Calculated properties

PBE predicts that TaLiO₃ (Pm-3m, #221) has an atomic volume of 12.4 A^3/atom. Experimentally, TaLiO3 (R3c) has a volume of 10.57 Å³/atom (293 K, diffraction).

LDA gives ordered KSn₀.₅Ge₀.₅Cl₃ (Pm, #6) ((100) in-plane biaxial strain of -1.5%) (remark: doubtful) a directionally averaged hole effective mass (harmonic mean) of 1.220 m_0.

r2SCAN predicts that Cu3AsSe4 (I-42m) (+2% biaxial strain in the (001) plane, other dimensions held) has a mean NN distance of 2.424 Å, a shortest Cu–X distance (X in the first shell) of 2.412 Å and a distance from Cu to its farthest first-shell neighbor of 2.442 Å.

PBEsol gives NiFeB (Fmmm, #69) a distance from Ni to its farthest first-shell neighbor of 2.111 Å.

PW91 gives AgHF₂ (R-3m, #166) (remark: doubtful) a directionally averaged hole effective mass (harmonic mean) of 5.128 m_0.

r²SCAN+rVV10 predicts that ordered In₀.₅Al₀.₅P (R3m, #160) (under uniaxial strain of +2.4% in the [11-20] direction, other dimensions fixed) has a directionally averaged hole effective mass (harmonic mean) of 0.284 m_0, a total energy per atom referenced to zero strain of 5.631 meV atom⁻¹ and a uniaxial stress (tension positive) of 3.229 GPa.

PET-OMAD-S (machine-learned potential) predicts that Hf₃BC₂ (I4/mmm, #139) has an atomic volume of 12.7 A^3/atom.

PBEsol predicts that NbWO4 (Cmmm) (remark: without LO-TO splitting) has an ω_max(Γ) of 700 1/cm.